DFT results

With r2SCAN meta-GGA, we obtain for Zr2TiAg in P4/mmm (constrained to the Zr2TiCu lattice) (remark: doubtful) a mean Fermi velocity of 3.080 10⁵ m/s. With HSE06 hybrid DFT, we obtain for lithium oxide (Li2O) in P42/mnm (+1.5% uniaxial deformation along [100], cell otherwise fixed) a theoretical band gap of 5.09 eV. Experimentally, unstrained Li2O (Fm-3m) has an optical gap of 6.6 eV (optical absorption). With GGA-PBEsol, we obtain for VMn2 in I4/mmm a bulk modulus of 275 GPa. With HISS+SOC, we obtain for ordered Hf1.5Zr0.5CN in Cmmm a theoretical band gap of 0.00 eV. With r2SCAN meta-GGA, we obtain for ordered Si0.5Sn0.5 in Cm (under 6 GPa pressure) a lattice constant a of 13.68 Å, a lattice constant b of 4.095 Å, a lattice constant c of 5.867 Å, a density of 4.908 g/cm³, a mean distance to the nearest neighbour of 2.428 Å and a shortest distance from Sn to its first shell of neighbours of 2.532 Å. Calculations on LiTlCd2F4Cl2 in I4mm (under 1 GPa pressure) with HSE06 hybrid DFT yield a volume of 20.3 Å³/atom. Calculations on ordered In0.5Al0.5Te in R-3m with GGA-PBEsol yield a volume of 27.3 Å³/atom. Calculations on Ag2SnTe3 in Imm2 with PET-OMat-S (machine-learned potential) yield an energy of formation of -0.16 eV/atom.